DFT results

Within r2SCAN+rVV10, YCuTe2 [P3m1] (temperature: 300) is found to have a LTC in the direction of easiest heat flow at 300 K from the phonon Boltzmann equation at the r2SCAN level of 4.71 W/m-K, a mean κ_lat at 300 K with no phonon–isotope scattering (r2SCAN phonon BTE) of 4.29 W/m-K, a four-phonon contribution to the total scattering rate of heat-carrying phonons at 300 K (BTE, r2SCAN) of 11.0 %, a phonon MFP at 50% of cumulative κ_L at 300 K from the Boltzmann transport equation with r2SCAN of 55.3 nm, a lattice contribution to the thermal conductivity along a at 300 K (Boltzmann transport, r2SCAN functional) of 4.71 W/m-K and a κ_lat,b (300 K, BTE, r2SCAN) of 4.71 W/m-K.

ScInS3 [Cmc21] was studied in r2SCAN+rVV10, where its LTC in the direction of easiest heat flow at 300 K from the phonon Boltzmann equation at the r2SCAN level equals 8.15 W/m-K.

matsubaraite (Sr4Ti5Si4O22) [C2/m] was studied in r²SCAN, where its LTC in the direction of easiest heat flow at 300 K from the phonon Boltzmann equation at the r2SCAN level equals 5.53 W/m-K and its κ_L(isotopically pure)/κ_L(natural) − 1 (r2SCAN, 300 K) equals 0.31 %.

Within r2SCAN+rVV10, InGeTe3 [R-3] (temperature: 300) is found to have a LTC in the direction of easiest heat flow at 300 K from the phonon Boltzmann equation at the r2SCAN level of 2.28 W/m-K, a four-phonon contribution to the total scattering rate of heat-carrying phonons at 300 K (BTE, r2SCAN) of 6.3 %, a phonon MFP at 50% of cumulative κ_L at 300 K from the Boltzmann transport equation with r2SCAN of 36.5 nm, a lattice contribution to the thermal conductivity along a at 300 K (Boltzmann transport, r2SCAN functional) of 2.28 W/m-K, a κ_lat,b (300 K, BTE, r2SCAN) of 2.28 W/m-K and a c-axis lattice thermal conductivity at 300 K from the Boltzmann transport equation with r2SCAN of 0.71 W/m-K. In experiments on it, the thermal conductivity is 0.78 W/(m K) (polycrystal, 295 K, laser flash with Dulong-Petit heat capacity).

Within r²SCAN, AgZnGaS3 [Cm] is found to have a LTC in the direction of easiest heat flow at 300 K from the phonon Boltzmann equation at the r2SCAN level of 3.73 W/m-K.

Within r²SCAN, LaInO3 [P63cm] is found to have a LTC in the direction of easiest heat flow at 300 K from the phonon Boltzmann equation at the r2SCAN level of 13.03 W/m-K.

Within r2SCAN+rVV10, Ba4Bi2O [I4mm] is found to have a LTC in the direction of easiest heat flow at 300 K from the phonon Boltzmann equation at the r2SCAN level of 1.61 W/m-K.

Within r²SCAN, ZnBe3Te4 [R3m] is found to have a LTC in the direction of easiest heat flow at 300 K from the phonon Boltzmann equation at the r2SCAN level of 27.76 W/m-K and a κ_L(isotopically pure)/κ_L(natural) − 1 (r2SCAN, 300 K) of 17.2 %.